Simulation summary

According to M06-SX, Mg5Zn3O8 [P3m1] has a calculated widest gap in the density of states around E_F of 3.838 eV and a calculated energy gap between occupied and unoccupied states of 3.838 eV.
According to mTASK, Cd₂MgS₂Te [P3m1, No. 156] has a calculated widest gap in the density of states around E_F of 1.826 eV and a calculated energy gap between occupied and unoccupied states of 1.826 eV.
According to DFT-HSE06, Pb substituting for In in Cd2In3AlO8 [R-3m] (1 in 6) has a calculated widest gap in the density of states around E_F of 1.799 eV and a calculated energy gap between occupied and unoccupied states of 0.000 eV.
At the DFT-HSE06 level, PbMgSSe [P6̄m2, No. 187] shows a calculated widest gap in the density of states around E_F of 1.218 eV and a calculated energy gap between occupied and unoccupied states of 1.218 eV.
According to HSE06+D3(BJ), the point defect Cd_{Bi} (next to 6 Te) in sulphotsumoite (Bi₃Te₂S) (with 4.17% cadmium) has a calculated widest gap in the density of states around E_F of 0.202 eV and a calculated energy gap between occupied and unoccupied states of 0.000 eV.
At the DFT-HSE06 level, the point defect O_{N} (next to 4 Ga and 2 Sc) in AlGa₂Sc₂N₅ [C2/m, No. 12] (1 in every 15 substituted) shows a calculated widest gap in the density of states around E_F of 2.701 eV and a calculated energy gap between occupied and unoccupied states of 0.000 eV.
At the DFT-HSE06 level, the point defect Ca_{La} (7-fold site) in BiLa₃O₇ [Cmcm, No. 63] (1 in every 12 substituted) shows a calculated widest gap in the density of states around E_F of 1.651 eV, a calculated energy gap between occupied and unoccupied states of 1.651 eV, a total spin magnetic moment of the cell of 1 Bohr magnetons and a max. atomic spin moment m_s of 0.817 Bohr magnetons.
According to DD-RSH-CAM, Sb substituting for Ti in Rb2TiBr6 [Fm-3m] (1 in 4) (remark: doubtful) has a calculated widest gap in the density of states around E_F of 1.766 eV.
At the DFT-r2SCAN level, Sr2CaP2O8 [R-3m] shows a calculated widest gap in the density of states around E_F of 6.360 eV and a calculated energy gap between occupied and unoccupied states of 6.360 eV.
According to DFT-PBEsol, the point defect v_{O}⁰ (next to 1 Hf and 3 Mg) in SnHfMg₄O₈ [F4̄3m, No. 216] (28-atom supercell) has a calculated widest gap in the density of states around E_F of 1.923 eV and a calculated energy gap between occupied and unoccupied states of 0.458 eV.
According to DFT-PBEsol, Na substituting for K in K2Te3 [Pnma] (1 in 24) has a calculated widest gap in the density of states around E_F of 0.732 eV and a calculated energy gap between occupied and unoccupied states of 0.732 eV.
According to DFT-HSE06, the point defect Ge_{N} in MoNa₅NO₄ [Cmcm, No. 63] (1 in every 4 substituted) (remark: doubtful: the run may have ended in a false, metastable or unconverged electronic or spin state) has a calculated widest gap in the density of states around E_F of 1.319 eV and a calculated energy gap between occupied and unoccupied states of 0.000 eV.
At the RS-DDH level, the point defect S_{Te} (next to 1 La, 3 Na and 2 Sb) in LaNa₂SbTe₄ [P2/m, No. 10] (1 in every 16 substituted) shows a calculated widest gap in the density of states around E_F of 1.303 eV and a calculated energy gap between occupied and unoccupied states of 1.303 eV.
In the lab, MgGeN2 (Pna21) shows a band gap of 4.28 eV (film, optical transmittance). At the HSEsol level, the point defect Ag_{Mg} in wurtzite-derived MgGeN₂ (1 in every 8 substituted) shows a calculated widest gap in the density of states around E_F of 2.248 eV, a calculated energy gap between occupied and unoccupied states of 0.892 eV, a total spin magnetic moment of the cell of 1 Bohr magnetons and a max. atomic spin moment m_s of 0.306 Bohr magnetons.
At the DFT-PBEsol level, Se substituting for S (site 2 of 2) in a sheet of W3MoS4Te4 (1 in 12) shows a calculated widest gap in the density of states around E_F of 1.335 eV and a calculated energy gap between occupied and unoccupied states of 1.335 eV.
At the DFT-HSE06 level, BaTeO₄ [P2₁/c, No. 14] shows a calculated widest gap in the density of states around E_F of 4.330 eV and a calculated energy gap between occupied and unoccupied states of 4.330 eV.
Experimentally, undoped ZnSe (F-43m) has a band gap of 2.7 eV (bulk). According to DFT (LDA), the point defect Ru_{Zn} in sphalerite ZnSe (1 in every 16 substituted) (remark: doubtful) has a calculated widest gap in the density of states around E_F of 0.475 eV.
According to DFT-HSE06, a neutral F interstitial in SnSiO4 [Cmmm] (24-atom cell) has a calculated widest gap in the density of states around E_F of 3.241 eV, a calculated energy gap between occupied and unoccupied states of 3.241 eV, a total spin magnetic moment of the cell of 1 Bohr magnetons and a max. atomic spin moment m_s of 0.695 Bohr magnetons.
At the vdW-DF2 level, PbKP [P6₃mc, No. 186] shows a calculated widest gap in the density of states around E_F of 0.532 eV and a calculated energy gap between occupied and unoccupied states of 0.532 eV.
According to DFT-HSE06, a neutral P vacancy (site 4 of 6) in Ga2AlP3 [Cm] (36-atom cell) has a calculated widest gap in the density of states around E_F of 1.032 eV, a calculated energy gap between occupied and unoccupied states of 0.242 eV, a total spin magnetic moment of the cell of 1 Bohr magnetons and a max. atomic spin moment m_s of 0.147 Bohr magnetons.
At the DFT-PBEsol level, TiAg₂Li₂S₄ [I4̄2m, No. 121] shows a calculated widest gap in the density of states around E_F of 1.504 eV and a calculated energy gap between occupied and unoccupied states of 1.504 eV.
At the DFT-HSE06 level, Cs substituting for K (site 2 of 2) in K2Li4AsSb [Pmm2] (1 in 8) shows a calculated widest gap in the density of states around E_F of 1.237 eV and a calculated energy gap between occupied and unoccupied states of 1.237 eV.
At the r2SCAN+D4 level, the point defect O_{F} (site 1 of 3) in ZnCuF₅ [C2/c, No. 15] (1 in every 20 substituted) (remark: not the ground state; doubtful: the result may have an error that comes from the set-up or the analysis) shows a calculated widest gap in the density of states around E_F of 0.475 eV.
According to DFT-r2SCAN, a 2D form of VOF₃ has a calculated widest gap in the density of states around E_F of 3.873 eV and a calculated energy gap between occupied and unoccupied states of 3.873 eV.